Computed values

[DD-r2SCANH] ε-InSe (space group P-6m2), Al substituting for In (site 2 of 2), 1 in 16: computed largest energy gap near the Fermi level = 1.596 eV, computed HOMO-LUMO gap = 1.596 eV [observed: undoped InSe (P-6m2): band gap 1.31 eV (4 K, near-band-edge photoluminescence peak)]
[SevenNet-0 (machine-learned potential)] YSc₂In₃N₆ (space group Cm): bulk elastic modulus = 166 GPa
[PBEsol] Fe (space group Fm-3m), (001) surface, 6.8 Å film: γ_surf = 3.03 J/m² [observed: Fe (phase not stated): mean surface energy 2.08 J/m² (at the melting point)]
[r2SCAN+SOC] Nb2TiC3 (space group C2/m), neutral Nb vacancy (site 3 of 3), 36-atom cell: D(E) averaged from about 0.4 eV below to about 0.4 eV above E_F = 0.269 states/eV per atom
[HSE06] (100) Ni₂AuIn₂ surface (space group P4/mbm), 13.7 Å film (remark: doubtful: it includes the strain energy of another functional's geometry): γ_surf = 1.41 J/m²
[SevenNet-0 (machine-learned potential)] Ba₃IrO₇ (space group P4/mbm): elastic tensor component C44 = 38.31 GPa, isotropic Poisson ratio (VRH) = 0.351
[r2SCAN] orthorhombic Cu₂GeSe₃, Mn(Cu) defect, 1 in 10: D(E) averaged from about 0.4 eV below to about 0.4 eV above E_F = 0.167 states/eV per atom, spin polarization around the Fermi energy = 0.79 %, net magnetic moment of the simulation cell (spin only) = 4.825 μ_B, largest on-site spin moment = 4.345 μ_B
[r2SCAN] (100) Y₄AsTe₃ surface (space group I4/mmm), 12.0 Å film: D(E) averaged from about 0.2 eV below to about 0.2 eV above E_F = 0.510 states/eV per atom
[LDA] Nb2S (space group P4/nmm), (100) surface, 8.3 Å film: computed energy band gap = 0.00 eV
[MACE-MPA-0 (machine-learned potential)] Mo₅WFe₂S₈ (space group P1): bulk elastic modulus = 78 GPa
[SevenNet-0 (machine-learned potential)] NaHf₃O₆ (space group Cm): shear modulus (VRH average) = 41.59 GPa, Young's modulus (Voigt–Reuss–Hill average) = 113.0 GPa, highest phonon frequency at q = 0 for the cell used in the calculation = 443.3 cm-1, isotropic Poisson ratio (VRH) = 0.358, isotropic aggregate V_P = 4.729 km s⁻¹, transverse elastic wave velocity in the polycrystal = 2.226 km s⁻¹
[LDA] Cs₂PbCl₂At₂ (space group I4/mmm), neutral Hᵢ defect, 35-atom cell, from the pure elements (remark: doubtful: it includes the strain energy of another functional's geometry): defect formation energy = 2.44 eV
[HSE06] (100) FeSeO₄ surface (space group Pmn2₁), 11.9 Å film (remark: not the ground state): computed energy band gap = 3.00 eV
[r2SCAN] (110) SrCa₃Zn₂ surface (space group P4mm), 5.3 Å film: WF = 2.75 eV
[r2SCAN] Hf₂NiSi₃ (space group Fmmm), neutral V(Ni) defect, 36-atom cell: mean outward displacement of first-shell atoms from the defect site = -0.267 Å, maximum host-atom displacement = 0.274 Å
[HISS] (11-20) Pb₂SnSSe₂ surface (space group P-3m1), 4.2 Å film: computed energy band gap = 2.04 eV
[r2SCAN+SOC] CaGe₂ (space group P-3m1), Hf(Ca) defect (7-fold site), 1 in 12 (remark: doubtful: it includes the strain energy of another functional's geometry): energy of substitution = 2.31 eV
[PBEsol] MoRu₅Co (space group P3m1): bulk elastic modulus = 315 GPa
[r2SCAN] ZrIrSn (space group Pnma): formation energy from the elements = -0.68 eV atom⁻¹
[PBEsol] FrPtF₆ (space group R-3m), Co(Pt) defect, 1 in 4: energy of substitution = -1.11 eV
[LDA] (001) TiVGe surface (space group I4/mmm), 6.9 Å film: WF = 3.85 eV
[HSE06] Y₃Sc₂SiTe₅ (space group C2/m): D(E) averaged from about 0.4 eV below to about 0.4 eV above E_F = 0.251 states/eV per atom
[r2SCAN] MnB (space group I4₁/amd): D(E) averaged from about 0.4 eV below to about 0.4 eV above E_F = 0.367 states/eV per atom, spin polarization around the Fermi energy = 10.35 %, largest on-site spin moment = 2.264 μ_B
[r2SCAN] (010) Ag₂SbTe₂Se surface (space group Cmc2₁), 10.8 Å film: mean nearest-neighbour distance = 2.684 Å, vertical distance between the film's topmost and bottommost nuclei = 8.814 Å, shortest nearest-neighbor distance = 2.557 Å
[LDA] In₂GaTe₃ (space group I4/mmm) (remark: doubtful: it includes the strain energy of another functional's geometry): formation energy from the elements = -0.26 eV atom⁻¹
[LDA] GaBiTe2 (space group R-3m), P substituting for Te, 1 in 14 (remark: doubtful: it includes the strain energy of another functional's geometry): energy of substitution = 0.30 eV
[mTASK] Cd₃In₂O₆ (space group R3m): computed largest energy gap near the Fermi level = 1.352 eV, computed HOMO-LUMO gap = 1.352 eV
[PBEsol] In5As2Sb3 (space group Imm2), (010) surface, 11.2 Å film: ionization potential (IP) = 4.69 eV
[LDA] InAs: computed HOMO-LUMO gap = 0.000 eV
[r2SCAN] Sr2Ir (space group Fm-3m), (110) surface, 10.1 Å film: mean nearest-neighbour distance = 3.019 Å, vertical distance between the film's topmost and bottommost nuclei = 7.764 Å, shortest nearest-neighbor distance = 2.953 Å
[LDA] Li₂SeO₄ (space group P4₁22) (remark: doubtful): hole effective mass m_h* harmonically averaged over directions = 2.837 m₀
[PBEsol] Nb₂Ni₂GeSi (space group Pmc2₁) (remark: without LO-TO splitting): highest optical phonon frequency at Γ = 418 cm-1